compound  symmetry  case  theory  remark  result  measured
VAu6Zn  P4/mmm  -  PBEsol+DMFT  -  highest long-lived on-site d-electron moment in the paramagnetic (PM) phase 3.294 Bohr magnetons; highest instantaneous on-site magnetic moment of the d electrons 3.465 Bohr magnetons  -
B1 hafnium nitride  -  -  MACE-MPA-0 (machine-learned potential)  -  bulk elastic modulus 283 GPa  bulk modulus = 306 GPa (rock salt)
Mo2 Pt1 Te8 V1  P2/m, No. 10  -  rev-vdW-DF2  -  density of states N(E) averaged over approximately EF ± 0.4 eV 0.653 states/eV per atom; spin polarisation of the electronic states near the Fermi level 17.89 %; largest on-site spin moment 1.519 Bohr magnetons  -
RuCo2Ni2Si10  R3m  -3.6% biaxial strain in the (0001) plane  r2SCAN meta-GGA  -  mean atomic volume 12.6 Å³ per atom  -
Ni1 O6 Pt1 Sr3  R-3c, No. 167  -  DFT (PBEsol)  -  largest on-site spin moment 1.488 Bohr magnetons  -
Co1 Sn1 Ti1  P-62m, No. 189  at the lattice parameters of ZrCoSn  r2SCAN meta-GGA  -  average nearest-neighbor distance ⟨dNN⟩ 2.657 Å; average Ti-site bond length (11 nearest neighbors) 2.934 Å  -
Co2Al2Ge  P-3m1  -  LAK  doubtful: it includes the strain energy of another functional's geometry  E_f -0.15 eV/atom  -
Al6TeO12  R-3  -  HSE06 hybrid DFT  -  computed energy gap 5.68 eV  -
C3 Ga1 Nb4  P6_3/mmc, No. 194  -0.8% (0001) biaxial strain  r2SCAN meta-GGA  -  density of states N(E) averaged over approximately EF ± 0.4 eV 0.305 states/eV per atom; energy relative to the unstrained structure 2.459 meV/atom; mean in-plane stress σ∥ (positive = tensile) -3.734 GPa  -
BaSr2Li4  Immm  -  DFT (PBEsol)  -  computed energy gap 0.00 eV  -
C1 F1 K1 O3 Sr1  P-6m2, No. 187  -1% (0001) biaxial strain  DFT (PBEsol)  -  computed smallest direct gap 4.191 eV  unstrained C1 F1 K1 O3 Sr1 (P-6m2): optical gap = 6.36 eV (single crystal, UV transmission cut-off wavelength)
Cd2 P1 Sb3 Sn2  C2, No. 5  -  r2SCAN meta-GGA  -  smallest first-neighbour distance of tin 2.564 Å; largest Sn–ligand distance in the first coordination shell 2.842 Å  -
Al7 P4 Sb3  R3, No. 146  -  PET-OMat-S (machine-learned potential)  -  bulk elastic modulus 65 GPa  -
15R-zinc sulfide  R3m, No. 160  ε = +1.5% along [0001], all other strain components zero  HSE06 hybrid DFT  -  CBM effective mass 0.20 mₑ  unstrained ZnS (phase not stated): electron mass = 0.28 m_e (at Γ)
PdNi3GeSi3  R3  -  r2SCAN-L  -  E_f -0.16 eV/atom  -
Hf2 Ir1 O8 Ti1  C2/m, No. 12  biaxially strained by -4.5% in the (001) plane, cell otherwise fixed  vdW-DF2  -  density of states N(E) averaged over approximately EF ± 0.4 eV 0.353 states/eV per atom; spin polarisation of the electronic states near the Fermi level -36.40 %; largest on-site spin moment 0.577 Bohr magnetons  -
Rh1 Zr3  Pm-3n, No. 223  at the lattice parameters of Nb3Rh  HSE06 hybrid DFT  -  density of states N(E) averaged over approximately EF ± 0.2 eV 0.642 states/eV per atom  -
Ca1 Ir5  P6/mmm, No. 191  at the lattice parameters of CaCo5  PBEsol+SOC  -  density of states N(E) averaged over approximately EF ± 0.2 eV 0.942 states/eV per atom  -
LiNbRhTl  F-43m  -  DFT (PBEsol)  -  mass density 10.70 g/cm3; average nearest-neighbor distance ⟨dNN⟩ 2.738 Å; cell parameter a 6.323 Å; average Nb-site bond length (8 nearest neighbors) 2.738 Å  -
Cr1 Ta11  Cmmm, No. 65  pressure: 8 GPa  mBEEF  -  density of states N(E) averaged over approximately EF ± 0.4 eV 1.212 states/eV per atom  -
Cd1 Cl6 In2 Mg1  R3, No. 146  -  PET-OMAD-S (machine-learned potential)  -  lowest optical phonon frequency at Γ (imaginary shown as negative) 22.90 cm-1  -
As4 In2 Sn1 Zn1  I-42m, No. 121  -  HSE06 hybrid DFT  -  computed energy gap 0.55 eV  -
Ni5 Rh4  I4/mmm, No. 139  -  PET-OMat-S (machine-learned potential)  -  elastic modulus C44 137.4 GPa; VRH Poisson's ratio 0.291; longitudinal wave velocity of the polycrystalline aggregate 5.645 km s⁻¹; S-wave velocity of the polycrystalline material 3.067 km s⁻¹; elastic Debye temperature θD 440.6 K  -
Cr4RhPt  F-43m  -  PET-OMat-S (machine-learned potential)  without LO-TO splitting  highest optical phonon frequency at Γ 284 cm-1  -